DFT results

Crystal  Space group  Case  measured  Functional  Cell volume per atom [A^3/atom]
GeGa2Se2Te2  I-4m2  -  -  DFT (r2SCAN)  24.7
Cs2BiSbO4  P1  -  -  MACE-MPA-0+D3(BJ) (machine-learned potential)  23.8
MnNi3F8  P2/m  -0.8% biaxial strain in the (001) plane  -  PET-OMat-S (machine-learned potential)  12.0
La2FeAlO6  P4/mmm  -  -  DFT-PBE  11.3
Pb3Si3N8  P-6  -  -  DFT-PBEsol  13.7
Bi2O2Te  I4/mmm  -  -  CHGNet 0.3.0 (machine-learned potential)  21.0
NbTi3Si2Ge2  Pmmm  uniaxially strained by -1% along [001]  -  DFT (r2SCAN)  15.5
TaRu2Ag  Fm-3m  -  -  PET-OMat-S (machine-learned potential)  15.7
ZnGeN2  R-3m  -  ZnGeN2 (Pna21): volume = 11.40 Å³/atom (diffraction)  DFT-PBEsol  9.5
Mn3GaN  Pm-3m  ε_biax = -0.8% in the (001) plane  unstrained Mn3GaN (Pm-3m): volume = 11.85 Å³/atom (diffraction)  DFT-PBEsol  10.2
PbSnHfTiO6  F-43m  9 GPa  -  DFT-PBE  12.6
CdHgSTe  P3m1  ε_biax = +0.8% in the (0001) plane  -  DFT (r2SCAN)  30.9
Si7C6Ge  R3m  -  -  GFN1-xTB (tight binding)  13.1
MgZn7O8  Pm  -  -  rigid-ion Morse (force field)  11.7
Zn6S5Se  P3m1  -  -  SevenNet-0 (machine-learned potential)  20.8
Ta2NbWO8  Imm2  -0.8% biaxial strain in the (001) plane  -  PET-MAD-S 1.6 (machine-learned potential)  11.5